Calculated properties

Q: What does LDA give for As2 Cr1 Se6 (R3) (+2.4% equibiaxial strain in (0001)) (remark: doubtful: the run may have ended in a false, metastable or unconverged electronic or spin state)?
A: The net magnetic moment is 0.0 μB/atom.

Q: What does PBEsol give for Cr1 N5 Zr4 (R-3m) (+3.6% axial strain along [0001] at fixed cross-section) (remark: doubtful)?
A: The net magnetic moment is 0.2 μB/atom.

Q: What does LDA give for CrFeIr2 (Pmmm) (remark: doubtful)?
A: The net magnetic moment is 0.4 μB/atom.

Q: What does rSCAN give for In1 Mn2 Ti1 (P4/mmm) (remark: doubtful)?
A: The net magnetic moment is 0.9 μB/atom.

Q: What does mTASK give for Cr2 Fe1 O8 Sr1 (P-3m1) (under uniaxial strain of +2% in the [11-20] direction)?
A: The net magnetic moment is 0.3 μB/atom.

Task: estimate the r²SCAN+rVV10 result for S1 Te3 Ti1 V1 (P3m1) (fixed TiTaSTe3 cell).
Answer: net magnetic moment 0.2 μB/atom

Task: estimate the mBEEF result for Au6 Cu1 Fe2 (C2/m).
Answer: net magnetic moment 0.7 μB/atom

Q: What does r2SCAN give for Cu1 F6 Li1 Na1 (P-31m)?
A: The net magnetic moment is 0.1 μB/atom.

Experiment gives EuCuAs (hexagonal BeZrSi-type, P63/mmc) a saturation moment per atom of 2.353 μB (single crystal, in a saturating field, 2 K, magnetometry).
Task: estimate the PBEsol result for EuCuAs (P4/nmm).
Answer: net magnetic moment 2.3 μB/atom

Task: estimate the LDA (VWN) result for Au1 Cr3 (Pm-3n) (fixed V3Au cell).
Answer: net magnetic moment 0.0 μB/atom

Task: estimate the MGGAC result for TaMoCo4Al2 (P4/mmm).
Answer: net magnetic moment 0.6 μB/atom

Task: estimate the r2SCAN result for Co1 Cr3 (Pm-3n) (fixed Cr3Pd cell).
Answer: net magnetic moment 0.7 μB/atom